DFT results

[PET-MAD-S 1.6 (machine-learned potential)] VMo2HfC4 [I4/mmm, no. 139] (remark: without LO-TO splitting): top optical phonon = 699 cm⁻¹
[DFT-HSE06] Hf2N2S [I4/mmm]: calculated band gap = 2.54 eV
[v2-sregTM] ordered AlAs0.8Sb0.2 [Imm2, no. 44]: mean electron mass = 0.33 electron masses
[DFT-r2SCAN] ZnAgBa4 [P4/mmm, no. 123]: density of states within about 0.2 eV of the Fermi level = 1.090 states/eV per atom, Drude plasma energy (mean over directions) = 2.978 eV, Drude plasma energy (in the basal plane) = 3.085 eV, Drude plasma energy (along c) = 2.752 eV, resistivity times mean free path, ρλ (mean over directions) = 21.13 10⁻¹⁶ Ω m², resistivity times mean free path, ρλ (in the basal plane) = 18.64 10⁻¹⁶ Ω m²
[optB88-vdW] Al2ZnPtSr [I4mm, no. 107]: volume = 20.6 Å³ per atom
[DFT-PBEsol] MgAl2SeS3 [Cm]: volume = 22.3 Å³ per atom
[PET-OMAD-S (machine-learned potential)] Al2LaSrSi2 [P-3m1, no. 164]: bulk modulus = 61 GPa
[LDA (VWN)] YMnF6 [Fm-3m]: net moment = 0.50 μB per atom
[DFT-PBEsol] dihafnium sulfide (Hf2S) [P6_3/mmc, no. 194], (10-10)-plane biaxial strain: +1.2% (remark: without LO-TO splitting): top optical phonon = 314 cm⁻¹
[DFT-PBEsol] NbRh3Cd2 [P4/mmm]: volume = 15.9 Å³ per atom
[AM05+SOC] Rh2Cu3 [R-3m], on the lattice of Au2Cu3: density of states within about 0.2 eV of the Fermi level = 1.182 states/eV per atom, largest spin moment on one atom = 0.817 μB, largest orbital moment on one atom, in size = 0.129 μB
[PET-MAD-S 1.6 (machine-learned potential)] half-Heusler TiCoSb [F-43m], -0.75% biaxial strain in the (001) plane: mean lattice thermal conductivity at 300 K = 26.14 W/(m K), lattice thermal conductivity across the c axis at 300 K = 26.50 W/(m K), lattice thermal conductivity along the c axis at 300 K = 25.42 W/(m K), mean lattice thermal conductivity at 300 K with a single isotope of each element = 26.89 W/(m K) [measured: unstrained TiCoSb (F-43m): thermal conductivity 19 W/(m K) (polycrystal, 295 K); unstrained TiCoSb (half-Heusler, F-43m): thermal conductivity 24 W/(m K) (298 K)]